Q: What does GGA-PBEsol give for Mo?
A: The mean atomic volume is 15.4 Å^3/atom.
In the lab, it shows a volume of 15.58 Å³/atom (diffraction).

Q: What does r²SCAN give for ordered Si$_{0.5}$Ge$_{0.5}$ (Imm2)?
A: The mean atomic volume is 21.3 Å^3/atom.

Task: estimate the PET-OMat-S (machine-learned potential) result for hexagonal CoNiP (P-62m).
Answer: mean atomic volume 10.8 Å^3/atom

Q: What does SevenNet-0 (machine-learned potential) give for MoPtNi intermetallic (Imm2) (+2% strain applied along the [001] axis)?
A: The mean atomic volume is 13.9 Å^3/atom.

Q: What does GGA-PBEsol give for wurtzite LiCl (ε$_{biax}$ = -0.8% in the (0001) plane)?
A: The mean atomic volume is 20.0 Å^3/atom.
As measured, unstrained LiCl (Fm-3m) has a volume of 17.00 Å³/atom (diffraction).

Task: estimate the GGA-PBE result for Er2HoMn11C4 (Cmmm).
Answer: mean atomic volume 12.2 Å^3/atom

Q: What does GGA-PBE give for lanthanum iron scandium oxide (La$_{2}$FeScO$_{6}$) (P4/mmm) (at p = 5 GPa)?
A: The mean atomic volume is 12.1 Å^3/atom.

Q: What does GGA-PBEsol give for ThGa2 (I41/amd) (+0.8% biaxial strain in the (001) plane)?
A: The mean atomic volume is 21.8 Å^3/atom.
In experiments on unstrained ThGa2 (I41/amd), the volume is 21.95 Å³/atom (diffraction).

Task: estimate the PET-OMAD-S (machine-learned potential) result for ordered Cs$_{0.5}$Li$_{1.5}$S (P$\bar{3}$m1) (ε$_{biax}$ = -2% in the (0001) plane).
Answer: mean atomic volume 30.7 Å^3/atom

Q: What does PET-MAD-S 1.6 (machine-learned potential) give for Cd$_{3}$SbAs (Cmme) (at p = 4.5 GPa)?
A: The mean atomic volume is 25.3 Å^3/atom.

Q: What does GGA-PBEsol give for MnAu intermetallic (Pm$\bar{3}$m) (remark: not the ground state)?
A: The mean atomic volume is 15.7 Å^3/atom.

Task: estimate the GGA-PBEsol result for In$_{4}$Al$_{2}$N$_{5}$P (Cm) (ε$_{biax}$ = +3.6% in the (001) plane).
Answer: mean atomic volume 15.7 Å^3/atom

Task: estimate the GGA-PBEsol result for TaVO5 (Cm) (+4.5% uniaxial strain along [100]).
Answer: mean atomic volume 13.1 Å^3/atom
In experiments on unstrained TaVO5 (Pnma), the volume is 16.19 Å³/atom (diffraction).

Q: What does r²SCAN give for magnesium indium oxide (Mg$_{2}$In$_{2}$O$_{5}$) (P6$_{3}$/mmc) (ε$_{biax}$ = -1% in the (11$\bar{2}$0) plane)?
A: The mean atomic volume is 12.8 Å^3/atom.

Q: What does GGA-PBE give for Ge3SiO8 (P2/m) (+0.8% uniaxial strain along [001])?
A: The mean atomic volume is 9.3 Å^3/atom.

Q: What does GGA-PBEsol give for MnFePt6 (P4/mmm) (-0.8% biaxial strain in the (100) plane)?
A: The mean atomic volume is 14.3 Å^3/atom.

Task: estimate the GGA-PBE result for lithium sulfide (Li$_{2}$S$_{3}$) (Cmc2$_{1}$).
Answer: mean atomic volume 19.4 Å^3/atom

Task: estimate the r²SCAN result for cobalt palladium nickel silicide (CoPdNi$_{2}$Si$_{8}$) (Cm) (at p = 3 GPa).
Answer: mean atomic volume 13.2 Å^3/atom

Q: What does EAM (force field) give for Mg$_{7}$Ta intermetallic (Fm$\bar{3}$m) (+2% strain applied along the [001] axis)?
A: The mean atomic volume is 22.0 Å^3/atom.

Task: estimate the GGA-PBEsol result for cubic PbHfO3 (Pm-3m).
Answer: mean atomic volume 14.0 Å^3/atom
Measurements on PbHfO3 (Pbam) find a volume of 13.97 Å³/atom (diffraction).

Q: What does MACE-MPA-0 (machine-learned potential) give for AgCu$_{2}$Ga intermetallic (P4/mmm) (ε$_{biax}$ = +3% in the (001) plane) (remark: doubtful: it relaxed to a cell whose proportions differ from the given one's by over 8%)?
A: The mean atomic volume is 14.6 Å^3/atom.

Task: estimate the MEAM (force field) result for Pd$_{3}$Ni$_{5}$ intermetallic (P2/m).
Answer: mean atomic volume 12.6 Å^3/atom

Task: estimate the SevenNet-l3i5 (machine-learned potential) result for potassium gallium niobium oxide (K$_{8}$GaNbO$_{8}$) (C2/m).
Answer: mean atomic volume 20.6 Å^3/atom

Q: What does EAM (force field) give for Ru?
A: The mean atomic volume is 13.6 Å^3/atom.
In experiments on it, the volume is 13.57 Å³/atom (diffraction).

Task: estimate the DFT-LDA result for Zn$_{6}$S$_{2}$SeTe$_{3}$ (Cm).
Answer: mean atomic volume 23.2 Å^3/atom

Q: What does DFT-LDA give for fcc Ta?
A: The mean atomic volume is 17.7 Å^3/atom.
In experiments on Ta (P-421m), the volume is 18.44 Å³/atom (295 K, diffraction).

Task: estimate the r²SCAN result for ordered MgS$_{0.5}$Te$_{0.5}$ (P4/mmm).
Answer: mean atomic volume 22.2 Å^3/atom

Task: estimate the PET-MAD-S 1.6 (machine-learned potential) result for ScGaO3 (P63/mmc).
Answer: mean atomic volume 11.0 Å^3/atom

Task: estimate the r²SCAN result for A15 V$_{3}$Pb (Pm$\bar{3}$n).
Answer: mean atomic volume 15.6 Å^3/atom
Experimentally, V3Pb (Pm-3n) has a volume of 15.04 Å³/atom (diffraction).

Task: estimate the GGA-PBE result for ZrW2TiSi4 (Pm) (+1.5% biaxial strain in the (001) plane).
Answer: mean atomic volume 15.4 Å^3/atom

Q: What does PET-OMat-S (machine-learned potential) give for Zn$_{7}$Se$_{2}$Te$_{5}$ (R3m) (ε$_{biax}$ = -0.8% in the (0001) plane)?
A: The mean atomic volume is 27.5 Å^3/atom.

Task: estimate the GGA-PBEsol result for ordered TiGe$_{0.5}$Si$_{1.5}$ (C2).
Answer: mean atomic volume 14.2 Å^3/atom